{"compound": "tetragonal BaAgSF", "space_group": "P4/nmm", "method": "DFT (r2SCAN)", "calculated Eg (direct) [eV]": 1.90}
{"compound": "NaCl-type lutetium(III) nitride", "expt.": "smallest direct gap 1.55 eV (optical absorption edge)", "method": "hybrid DFT (HSE06)", "calculated Eg (direct) [eV]": 1.58}
{"compound": "hexagonal LaBr3 (lanthanum tribromide)", "space_group": "P6_3/mmc", "expt.": "LaBr3 (P63/m): band gap 5.3 eV", "method": "hybrid DFT (HSE06)", "calculated Eg (direct) [eV]": 3.84}
{"compound": "hexagonal CrWSi4N8", "space_group": "P-6m2", "method": "hybrid DFT (HSE06)", "calculated Eg (direct) [eV]": 0.94}
{"compound": "alpha-BIBO", "space_group": "C2", "method": "hybrid DFT (HSE06)", "calculated Eg (direct) [eV]": 5.85}
{"compound": "rhombohedral Ba4P2Te", "space_group": "R-3m", "method": "hybrid DFT (HSE06)", "calculated Eg (direct) [eV]": 2.02}
{"compound": "tetragonal CsLa2GaO5", "space_group": "I4/mcm", "method": "hybrid DFT (HSE06)", "calculated Eg (direct) [eV]": 4.69, "theoretical density [g/cm3]": 6.53, "energy above the convex hull of competing phases [meV per atom]": 124}
{"compound": "cubic ScMgGa", "space_group": "F-43m", "method": "hybrid DFT (HSE06)", "calculated Eg (direct) [eV]": 0.55}
{"compound": "hexagonal NaNbO2", "space_group": "P6_3/mmc", "method": "r²SCANh", "calculated Eg (direct) [eV]": 2.41, "theoretical density [g/cm3]": 5.68, "energy above the convex hull of competing phases [meV per atom]": -107}
{"compound": "orthorhombic Cs2AgBi", "space_group": "Cmcm", "method": "DFT (PBE)", "calculated Eg (direct) [eV]": 0.73}
{"compound": "rhombohedral Zn2FeCr3O8", "space_group": "R-3m", "method": "r²SCAN+U", "calculated Eg (direct) [eV]": 2.22}
{"compound": "RbNbB2O6", "space_group": "Pmn21", "method": "hybrid DFT (HSE06)", "calculated Eg (direct) [eV]": 5.25, "theoretical density [g/cm3]": 3.45, "energy above the convex hull of competing phases [meV per atom]": -13}
{"compound": "rhombohedral Ac3BN4", "space_group": "R-3c", "method": "r²SCANh", "calculated Eg (direct) [eV]": 1.94, "calculated fundamental gap including spin–orbit effects [eV]": 1.90, "theoretical density [g/cm3]": 9.21, "energy above the convex hull of competing phases [meV per atom]": 59}
{"compound": "BaPbAu2Se4", "space_group": "I222", "method": "hybrid DFT (HSE06)", "calculated Eg (direct) [eV]": 0.24}
{"compound": "monoclinic Ti5Sn2S12", "space_group": "C2/m", "method": "hybrid DFT (HSE06)", "calculated Eg (direct) [eV]": 0.95}
{"compound": "Hf7Ti3O20", "space_group": "P-1", "method": "hybrid DFT (HSE06)", "calculated Eg (direct) [eV]": 4.64, "calculated fundamental gap including spin–orbit effects [eV]": 4.61, "theoretical density [g/cm3]": 8.50, "energy above the convex hull of competing phases [meV per atom]": 26}